First-principles data

[MS2] GaSe, sheet: formation energy per atom = -0.58 eV atom⁻¹
[PET-MAD-S 1.6 (machine-learned potential)] wurtzite AlN (P63mc), +1% uniaxial strain along [0001]: cell volume per atom = 10.5 Å³ per atom [experimental value: unstrained AlN (P63mc): volume 10.43 Å³/atom (diffraction)]
[DFT-PBE] Li2Al4PtNi (R-3m): formation energy per atom = -0.65 eV atom⁻¹
[PET-MAD-S 1.6 (machine-learned potential)] intermetallic TaNb2Ru9 (P4/mmm): cell volume per atom = 14.6 Å³ per atom
[DFT-PBE] SnBaSO6 (F-43m): formation energy per atom = -1.16 eV atom⁻¹
[DFT-PBE] intermetallic MgAl (R-3m), -3% uniaxial strain along [1-100]: average DOS within approximately ±0.2 eV of the Fermi level = 0.401 states/eV per atom, Fermi velocity averaged over the Fermi surface = 12.24 10⁵ m/s, elastic strain energy = 4.401 meV per atom, axial stress under uniaxial loading (tensile positive) = -2.388 GPa
[DFT-PBE] tungsten dinitride (WN2) (P-6m2), -1% uniaxial strain along [1-100]: calculated bandgap = 1.05 eV
[PET-OMat-S (machine-learned potential)] intermetallic Cd3Y2Pb3 (P-6m2): cell volume per atom = 29.5 Å³ per atom
[PET-OMat-S (machine-learned potential)] Na2IBr (P4/mmm): cell volume per atom = 31.5 Å³ per atom
[DFT-PBE] Hf2ZrN2 (R-3m), +2.4% biaxial strain in the (10-10) plane: (10-10) out-of-plane strain = -1.345 %
[PET-OMAD-S (machine-learned potential)] nitratine (sodium nitrate) (R-3c), +1.5% biaxial strain in the (0001) plane: cell volume per atom = 12.7 Å³ per atom [experimental value: unstrained NaNO3 (R-3c): volume 12.69 Å³/atom (diffraction)]
[MACE-MPA-0 (machine-learned potential)] NbZrO4 (P-4m2): elastic stiffness coefficient c11 = 314.8 GPa, elastic stiffness coefficient c12 = 225.0 GPa, elastic stiffness coefficient c13 = 83.52 GPa, elastic stiffness coefficient c33 = 280.5 GPa, elastic stiffness coefficient c44 = -35.85 GPa
[DFT-PBEsol] cuprous oxide (Cu2O) (Pn-3m), +1.5% uniaxial strain along [111]: elastic strain energy = 0.023 meV per atom, axial stress under uniaxial loading (tensile positive) = 0.092 GPa
[SevenNet-0 (machine-learned potential)] TiVO4 (titanium vanadium oxide) (I41md): cell volume per atom = 10.6 Å³ per atom
[DFT-PBE] intermetallic La5In3 (P63/mcm) (remark: without LO-TO splitting): highest phonon wavenumber at q = 0 (without LO–TO splitting) = 116 1/cm
[DFT-r2SCAN] Li5FeNi4O10 (lithium iron nickel oxide) (R-3m): maximum local spin moment = 4.100 Bohr magnetons
[DFT-r2SCAN] Ge5Se2Te3 (R-3m): formation energy per atom = -0.04 eV atom⁻¹
[PET-OMat-S (machine-learned potential)] BAlP2 (P-4m2), +3% shear strain between [110] and [001]: elastic strain energy = 4.032 meV per atom, τ = 2.653 GPa
[DFT-PBEsol] BaAl2ZrO6 (barium aluminum zirconium oxide) (P4/mmm): unit-cell edge length a = 3.735 Å, unit cell dimension c = 7.445 Å, ρ = 6.052 g/cm^3, ⟨dNN⟩ = 1.995 Å
[DFT-PBE] BTaSi2 (R3m), at 8 GPa: cell volume per atom = 13.3 Å³ per atom
[DFT-PBEsol] YSc2InN4 (yttrium scandium indium nitride) (R-3m), -3.6% uniaxial strain along [0001], other dimensions held: harmonic average of the effective mass of holes over crystal directions = 0.572 m₀, elastic strain energy = 19.25 meV per atom, axial stress under uniaxial loading (tensile positive) = -13.81 GPa
[DFT (LDA)] Ta3WSi2 (C2): average DOS within approximately ±0.4 eV of the Fermi level = 0.639 states/eV per atom
[WC] GaInPSb (Cm) (remark: doubtful: it includes the strain energy of another functional's geometry): formation energy per atom = -0.15 eV atom⁻¹
[MACE-MPA-0 (machine-learned potential)] intermetallic CoFe (P-3m1): cell volume per atom = 11.8 Å³ per atom [experimental value: CoFe (Pm-3m): volume 11.66 Å³/atom (diffraction)]
[DFT-PBEsol] Li2TaNbO6 (lithium tantalum niobium oxide) (P4/mmm): calculated minimum direct energy gap = 2.071 eV
[DFT-PBEsol] intermetallic WNbCo6 (P4/mmm), +1.2% biaxial strain in the (001) plane: average DOS within approximately ±0.2 eV of the Fermi level = 0.992 states/eV per atom, elastic strain energy = 4.323 meV per atom, mean in-plane normal stress in the tension-positive convention = 5.168 GPa
[MS2] layered hexagonal scandium nitride (remark: doubtful: it includes the strain energy of another functional's geometry): formation energy per atom = -1.92 eV atom⁻¹ [experimental value: ScN (Fm-3m): formation enthalpy -75 kcal/mol (298 K)]
[DFT-PBE] CdMgSiGeO6 (R3), +2.25% biaxial strain in the (0001) plane, other dimensions held (remark: doubtful): harmonic average of the effective mass of holes over crystal directions = 2.481 m₀
[DFT-r2SCAN] Sr4RuIrO8 (strontium ruthenium iridium oxide) (C2/m) (remark: doubtful: it includes the strain energy of another functional's geometry): formation energy per atom = -2.29 eV atom⁻¹
[DFT-PBE] YRu3Si2 (yttrium ruthenium silicide) (P6/mmm), -2% biaxial strain in the (0001) plane (remark: doubtful: the k-mesh, or the interpolation on it, may be too coarse): average DOS within approximately ±0.2 eV of the Fermi level = 0.945 states/eV per atom
[EAM (force field)] intermetallic CoNi4Pd5 (P-6m2): Hill shear modulus = 47.34 GPa, E_VRH = 129.0 GPa, elastic stiffness coefficient c11 = 238.2 GPa, elastic stiffness coefficient c12 = 141.7 GPa, elastic stiffness coefficient c13 = 102.2 GPa, elastic stiffness coefficient c33 = 244.7 GPa
[DFT (LDA)] intermetallic Ir2Au2Ga3Al3 (Pm), -0.8% uniaxial strain along [001]: cell volume per atom = 16.0 Å³ per atom